Task: estimate the PBE result for the (11-20) facet of AlMg (R-3m) (t_film = 9.1 Å).
Answer: mean distance to the closest neighbouring atom 2.887 Å, distance between the top and bottom atomic planes of the slab 7.650 Å and min. internuclear distance 2.800 Å

Q: What does PET-OMat-S (machine-learned potential) give for the (110) facet of chalcopyrite lithium indium telluride (t_film = 9.2 Å)?
A: The surface energy σ is 0.28 J/m^2.

Task: estimate the PBEsol result for the (100) facet of Rh5Ir (C2/m) (t_film = 19.9 Å) (remark: doubtful: it includes the strain energy of another functional's geometry).
Answer: surface energy σ 2.45 J/m^2

Task: estimate the PBE+D3(BJ) result for a sheet of SbNbS4 (P2/m) (2L).
Answer: cleavage energy 0.42 J/m^2

Task: estimate the Stillinger-Weber (force field) result for the (11-20) facet of Zn2Hg2Se2TeS (R3m) (t_film = 10.7 Å).
Answer: surface energy σ 0.62 J/m^2

Task: estimate the PBE result for LiGa3 (R-3m) (biaxially strained by -1.6% in the (111) plane).
Answer: near-Fermi-level density of states (DOS, window half-width ≈ 0.4 eV) 0.343 states/eV per atom

Task: estimate the HSE06 result for Cd_{Al} (site 1 of 4) in GaAl2N3 (P3m1) (substituted fraction x = 1/16).
Answer: theoretical largest Eg near the Fermi energy 2.963 eV, theoretical occupied-unoccupied gap 0.000 eV, total spin magnetic moment of the cell 1 μB and largest single-site spin moment (m_max) 0.246 μB
In experiments on GaAl2N3 (alloy, P63mc), the band gap is 4.87 eV (film, optical transmittance and reflectance).

Task: estimate the PBE result for neutral Va_{Te} in HfTeS2 (P21/m) (32-atom supercell, referenced to the pure elements) (remark: doubtful: it includes the strain energy of another functional's geometry).
Answer: defect formation enthalpy ΔHf -0.48 eV

Task: estimate the PBE+D3(BJ) result for neutral Va_{Al} in CuAl (R-3m) (32-atom supercell) (remark: doubtful: the k-mesh, or the interpolation on it, may be too coarse).
Answer: near-Fermi-level density of states (DOS, window half-width ≈ 0.4 eV) 0.338 states/eV per atom

Task: estimate the PBEsol result for Sn4GeSeTe4 (R3m).
Answer: theoretical minimum direct band gap 0.182 eV

Task: estimate the HSE06@PBE result for the (001) facet of ordered Sn0.5Ge0.5O2 (P21/c) (t_film = 7.6 Å).
Answer: conduction band minimum below the vacuum level 6.03 eV

Task: estimate the WC result for ordered Mg0.25Cd0.75O (Pm) (remark: doubtful: the gap is so narrow that the bands may be inverted).
Answer: electron band mass 0.09 m₀

Q: What does PBEsol give for CdZn5S2Se4 (R3)?
A: The V/N is 22.2 A^3/atom.

Q: What does PET-OMAD-S+D3(BJ) (machine-learned potential) give for the (100) surface of Sc3Ga2N5 (C2/m) (9.0 Å film)?
A: The surface energy σ is 3.31 J/m^2.

Task: estimate the HSE06@PBE result for the (001) facet of B1 lead(II) telluride (t_film = 9.8 Å).
Answer: ionization energy 4.82 eV
In the lab, PbTe (Fm-3m) shows an ionisation energy of 4.9 eV (photoemission threshold).

Q: What does PET-MAD-S 1.6+D3(BJ) (machine-learned potential) give for the (010) surface of In3PSb2 (Imm2) (20.1 Å film)?
A: The surface energy σ is 0.57 J/m^2.